DD-RSH-CAM predicts that ordered In₀.₂₅Ga₀.₂₅Al₀.₅Sb [Amm2] has a theoretical smallest direct gap of 0.759 eV. As measured, ZrO2 (monoclinic, P21/c) has a smallest direct gap of 5.3 eV (electron energy loss spectroscopy). HSE06 gives the zirconium oxide ZrO₂ [Pbca] a theoretical smallest direct gap of 5.466 eV. r2SCAN+D3(BJ) gives Al2In2P3As [P3m1] a theoretical smallest direct gap of 1.848 eV. Experiment gives CuAlS2 (I-42d) a band gap of 3.5 eV (optical absorption and thermoreflectance). evGW@r2SCAN gives the copper aluminum sulfide CuAlS₂ [P6₃/mmc] a theoretical smallest direct gap of 2.825 eV. TASK predicts that rhombohedral Al₄C₃ (under uniaxial strain of +3% in the [112̄0] direction) has a theoretical smallest direct gap of 2.641 eV. GGA-PBEsol predicts that MgGaTlSe2Te2 [C2] (+4.5% shear strain between [001] and [010]) has a theoretical smallest direct gap of 0.358 eV. HSE06 predicts that the potassium cadmium tin sulfide K₂CdSnS₄ [I4̄2m] (biaxially strained by +1.5% in the (110) plane, cell otherwise fixed) has a theoretical smallest direct gap of 3.111 eV. r2SCAN0 predicts that the zirconium sulfide ZrS₂ [R3̄m] has a theoretical smallest direct gap of 3.397 eV. HSE06 predicts that MgAs₂O₆ [P3̄1m] has a theoretical smallest direct gap of 5.332 eV. r2SCAN0 gives MgCN₂ [R3̄m] a theoretical smallest direct gap of 6.944 eV. DD-r2SCANH gives the indium gallium phosphide In₂GaP₃ [I4̄m2] ((001) in-plane biaxial strain of -2.25%) a theoretical smallest direct gap of 1.721 eV. LDA gives the potassium scandium hydride K₂ScH₅ [P4/mmm] a theoretical smallest direct gap of 1.773 eV. HSE06 gives Rb₂PbSe₂O₈ [R3̄m] a theoretical smallest direct gap of 5.683 eV. HSE06 predicts that the silver mercury indium selenide AgHg₂InSe₄ [I4̄2m] has a theoretical smallest direct gap of 0.396 eV and a directional harmonic mean hole mass ⟨1/m_h*⟩⁻¹ of 0.126 m_e. sX-LDA gives scheelite-type SrMoO₄ [I4₁/a] (biaxially strained by +1.5% in the (001) plane, cell otherwise fixed) a theoretical smallest direct gap of 5.042 eV. HSEsol predicts that the calcium aluminum tantalum oxide Ca₂AlTaO₆ [Fm3̄m] has a theoretical smallest direct gap of 5.070 eV. GGA-PBEsol gives the zinc hafnium nitride ZnHfN₂ [P3m1] (under 5 GPa pressure) a theoretical smallest direct gap of 2.679 eV. HSE06 gives Y₃NO₃ [R3̄m] a theoretical smallest direct gap of 3.346 eV. HLE17 predicts that Al₄N₃P [I4̄2m] (keeping the Ga₄N₃P lattice) has a theoretical smallest direct gap of 1.989 eV. GW (G0W0@PBEsol) predicts that ZrPdSn [F-43m] has a theoretical smallest direct gap of 1.555 eV. HSE06+D3(BJ) gives ordered AlOI₀.₇₅Br₀.₂₅ [Cm] (keeping the Sc₄O₄I₃Br lattice) a theoretical smallest direct gap of 2.810 eV. TASK predicts that PbCd2SeTe2 [Cm] (+1.5% uniaxial strain along [010]) has a theoretical smallest direct gap of 2.517 eV. DD-r2SCANH+SOC predicts that monoclinic HfMo₂O₈ [C2/c] (biaxially strained by +2% in the (001) plane, cell otherwise fixed) has a theoretical smallest direct gap of 5.403 eV. DD-r2SCANH predicts that the magnesium cadmium mercury telluride MgCdHgTe₃ [P4̄m2] has a theoretical smallest direct gap of 1.622 eV. LDA predicts that the hafnium tin sulfide HfSn₂S₆ [R3̄] has a theoretical smallest direct gap of 0.836 eV. PBE0-1/3 gives Hf3ZrO8 [P-4m2] (-1.5% biaxial strain in the (100) plane) a theoretical smallest direct gap of 7.540 eV. r2SCAN+D3(BJ) gives BiIn2SbTe6 [Pm] (+3% biaxial strain in the (001) plane) a theoretical smallest direct gap of 0.513 eV. Experimentally, NaAsS2 (P21/c) has a band gap of 2.23 eV. LDA predicts that NaAsS₂ [C2/c] has a theoretical smallest direct gap of 0.907 eV. r²SCAN gives gamma-P3N5 [Imm2] (at 16 GPa) a theoretical smallest direct gap of 3.718 eV. Measurements on unstrained Sr2GeSe4 (Ama2) find a band gap of 2.0 eV (optical). LDA predicts that Sr₂GeSe₄ [Ama2] (biaxially strained by -2.25% in the (001) plane, cell otherwise fixed) has a theoretical smallest direct gap of 1.598 eV. DD-r2SCANH gives Ba2CaO3 [Immm] a theoretical smallest direct gap of 4.351 eV. WC predicts that K2NaBi [F-43m] has a theoretical smallest direct gap of 0.195 eV.